Simulation summary

Fe$_{3}$AlSn$_{2}$ (P6/mmm, no. 191)
functional: GGA-PBEsol
total magnetic moment per atom: 0.81 Bohr magnetons per atom

Pb$_{2}$MnGa$_{2}$O$_{6}$ (R$\bar{3}$m, no. 166), at 5 GPa
functional: LDA
total magnetic moment per atom: 0.40 Bohr magnetons per atom

Mn$_{2}$PbAl (P4/mmm, no. 123)
functional: r²SCAN
remark: doubtful: the cells may differ in a second way, such as a distortion that only some of them made, so their differences needn't come from the stated change
total magnetic moment per atom: 1.92 Bohr magnetons per atom

KAgRuCl$_{6}$ (P312, no. 149)
functional: r2SCAN+rVV10
total magnetic moment per atom: 0.22 Bohr magnetons per atom

YCo2P2 (I4/mmm)
functional: r²SCAN
total magnetic moment per atom: 0.32 Bohr magnetons per atom

C12H12F4CuN2 (P-1)
functional: rVV10
total magnetic moment per atom: 0.03 Bohr magnetons per atom

IrCo$_{2}$NiAl$_{4}$ (R$\bar{3}$m, no. 166)
functional: PBEsol+SOC
total magnetic moment per atom: 0.17 Bohr magnetons per atom

CoPt$_{4}$Fe$_{3}$ (I4/mmm, no. 139)
functional: SOGGA
remark: not the ground state; doubtful: the cells may be in different spin or electronic states, so their differences needn't come from the stated change
total magnetic moment per atom: 1.06 Bohr magnetons per atom

TiCr2Ag9 (P4/mmm)
functional: GGA-PBEsol
total magnetic moment per atom: 0.91 Bohr magnetons per atom

CuOF (C2/m)
functional: HISS
total magnetic moment per atom: 0.33 Bohr magnetons per atom

MnIr$_{8}$ (I4/mmm, no. 139)
functional: TM
total magnetic moment per atom: 0.15 Bohr magnetons per atom

Ba2EuSb2 (#164)
functional: GGA-PBEsol
total magnetic moment per atom: 1.40 Bohr magnetons per atom

Nb$_{2}$Co$_{4}$Al$_{3}$ (P$\bar{3}$m1, no. 164)
functional: BEEF-vdW
total magnetic moment per atom: 0.35 Bohr magnetons per atom

PtRhCo$_{8}$ (P4/m, no. 83), +1% isotropic strain within the (001) plane
functional: GGA-PBEsol
total magnetic moment per atom: 1.45 Bohr magnetons per atom

Sc$_{3}$CoAg$_{2}$ (P4/mmm, no. 123)
functional: TPSS
total magnetic moment per atom: 0.09 Bohr magnetons per atom

Cs$_{2}$RbFeF$_{6}$ (I4/m, no. 87), FM state
functional: MGGAC
total magnetic moment per atom: 0.50 Bohr magnetons per atom

SnReSe$_{4}$ (C2/m, no. 12)
functional: GGA-PBEsol
total magnetic moment per atom: 0.21 Bohr magnetons per atom

Co$_{4}$Pd$_{3}$Ni$_{3}$ (P3m1, no. 156)
functional: optB86b-vdW
total magnetic moment per atom: 0.97 Bohr magnetons per atom

FeIr3 (Pm-3m), +1.5% uniaxial strain along [110]
functional: r²SCAN
total magnetic moment per atom: 0.00 Bohr magnetons per atom

PdNO$_{2}$F$_{6}$ (Cmmm, no. 65)
functional: SCAN
total magnetic moment per atom: 0.10 Bohr magnetons per atom

HoCsSe2 (R-3m)
functional: HISS
total magnetic moment per atom: 1.00 Bohr magnetons per atom

MnFe$_{6}$ (C2/m, no. 12), +3% uniaxial deformation along [010], cell otherwise fixed
functional: HSE06
remark: not the ground state; doubtful: it relaxed to a cell whose proportions differ from the given one's by over 8%
total magnetic moment per atom: 3.17 Bohr magnetons per atom

UAu2 (Cmcm)
functional: r²SCAN
total magnetic moment per atom: 0.98 Bohr magnetons per atom

PbCo$_{2}$F$_{6}$ (P$\bar{3}$1m, no. 162)
functional: WC
total magnetic moment per atom: 0.67 Bohr magnetons per atom

CrSn$_{2}$ (P6$_{2}$22, no. 180), -1.5% isotropic strain within the (0001) plane
functional: v2-sregTM
total magnetic moment per atom: 0.84 Bohr magnetons per atom

Ba2MnZnO2SeS (P3m1), spins alternating (0001) planes
functional: r²SCAN
total magnetic moment per atom: 0.00 Bohr magnetons per atom

stannite CuMn$_{2}$InSe$_{4}$, -1% uniaxial deformation along [110]
functional: LC-ωPBE
total magnetic moment per atom: 0.00 Bohr magnetons per atom

MnCo2Sn (Fm-3m)
functional: WC
total magnetic moment per atom: 1.26 Bohr magnetons per atom
observed: saturation moment per atom = 1.27 μB (saturation magnetisation)

Cs$_{2}$Li$_{4}$ReO$_{6}$ (P$\bar{3}$m1, no. 164), at the lattice parameters of Cs$_{2}$Li$_{4}$UO$_{6}$
functional: LDA+U
total magnetic moment per atom: 0.07 Bohr magnetons per atom

Na$_{6}$CrFeSi$_{2}$C$_{2}$O$_{14}$ (Pm, no. 6), sheared by +0.75% between the [010] and [100] axes
functional: GGA-PBEsol
remark: not the ground state
total magnetic moment per atom: 0.31 Bohr magnetons per atom

CrHfF$_{6}$ (I4/mmm, no. 139), ferromagnetic (110) sheets with alternating magnetization
functional: HSE06
total magnetic moment per atom: 0.00 Bohr magnetons per atom

Cs4CrSnBr12 (R-3m)
functional: LDA
total magnetic moment per atom: 0.11 Bohr magnetons per atom